DFT results

ordered Sr2Si0.5Ge0.5O4 (space group Cmmm, orthorhombic) by r2SCAN -> V/N 13 A^3/atom
Sc5C (space group C2/m) by PET-MAD-S 1.6 (machine-learned potential) -> V/N 21 A^3/atom
AuSnSb (space group F-43m) by MACE-MPA-0 (machine-learned potential) -> V/N 27 A^3/atom
BaPb3O4 (space group Pm, monoclinic) by HSE06+D3 -> V/N 20 A^3/atom
PtTaNbTe6 (space group Cm, monoclinic) by vdW-DF-C09 -> V/N 27 A^3/atom
SrPdO3 (space group Cmcm, orthorhombic) by PBEsol -> V/N 12 A^3/atom
MgAs4 (space group P2_1/c, monoclinic) by WC -> V/N 23 A^3/atom; vs experiment: MgAs4 (P41212): volume = 22.91 Å³/atom (diffraction)
Cs5KS6 (space group Amm2, orthorhombic) by PBEsol -> V/N 37 A^3/atom
θ-Al2O3 (space group C2/m, monoclinic) by rigid-ion Morse (force field) -> V/N 9 A^3/atom; vs experiment: volume = 9.37 Å³/atom (diffraction)
ordered Mg0.75Zn0.125Hg0.125Se0.75Te0.25 (space group Cm, monoclinic) by PET-OMAD-S (machine-learned potential) -> V/N 28 A^3/atom
Ir4Pt4CuNi5 (space group P-1, triclinic) by PBEsol -> V/N 13 A^3/atom
TiAl2 (space group Pmmn) by PBEsol -> V/N 16 A^3/atom; vs experiment: TiAl2 (Cmmm): volume = 16.09 Å³/atom (diffraction)